First-principles data

## Ba2AlAsO6 [Fm-3m]
TASK results
remark: doubtful
reciprocal of the direction-averaged inverse hole effective mass: 1.085 mₑ

## CGa2Ni2Y [#123]
HISS results
remark: without LO-TO splitting
highest Γ-point phonon frequency: 439 cm⁻¹

## NaO2RbZn [#107]
SevenNet-l3i5 (machine-learned potential) results
lowest optical phonon frequency at Γ (imaginary shown as negative): -103.7 cm⁻¹

## Pb3Sn2S2Se3 [R3m], -1.5% biaxial strain in the (11-20) plane, other dimensions held
DFT-PBEsol results
lowest optical phonon frequency at Γ (imaginary shown as negative): 37.07 cm⁻¹

## FeNi3 [#139]
SevenNet-l3i5 (machine-learned potential) results
atomic volume: 11.0 Å^3/atom
experiment: FeNi3 (Pm-3m): volume 11.14 Å³/atom (diffraction)

## eta-AuSn4 [#68], +1.6% biaxial strain in the (001) plane
DFT-PBEsol results
atomic volume: 25.3 Å^3/atom
experiment: unstrained AuSn4 (Aea2): volume 24.84 Å³/atom (diffraction)

## Cu2SnS3 [Cc], -0.5% uniaxial strain along [001]
MACE-MPA-0+D3(BJ) (machine-learned potential) results
atomic volume: 19.4 Å^3/atom
experiment: unstrained Cu2SnS3 (Cc): volume 20.11 Å³/atom (diffraction)

## CInNSi [#156]
DFT (LDA) results
atomic volume: 12.2 Å^3/atom

## O5Sc2Sr3Te [#123]
DFT-HSE06 results
ΔH_f: -3.10 eV per atom

## H2Li2OS [#31]
DFT (LDA) results
remark: doubtful: it includes the strain energy of another functional's geometry
alloy formation enthalpy from the Ama2 parent compounds LiOH and LiSH: 23.61 meV per atom

## As2Ga7P3Sb2 [#160], +3.6% shear strain between [11-20] and [0001]
DFT-r2SCAN results
mean nearest-neighbor separation: 2.430 Å
shortest bond length from As to its first coordination sphere: 2.454 Å
longest As–X distance (X = first-shell neighbor): 2.479 Å

## CoGaMn2 [#99]
DFT-HSE06 results
remark: doubtful: it relaxed to a cell whose proportions differ from the given one's by over 8%
net magnetic moment μ: 2.52 μ_B/atom
experiment: CoGaMn2 (F-43m): saturation moment per atom 0.505 μB (polycrystal, SQUID magnetometry at 5 K in 5 T)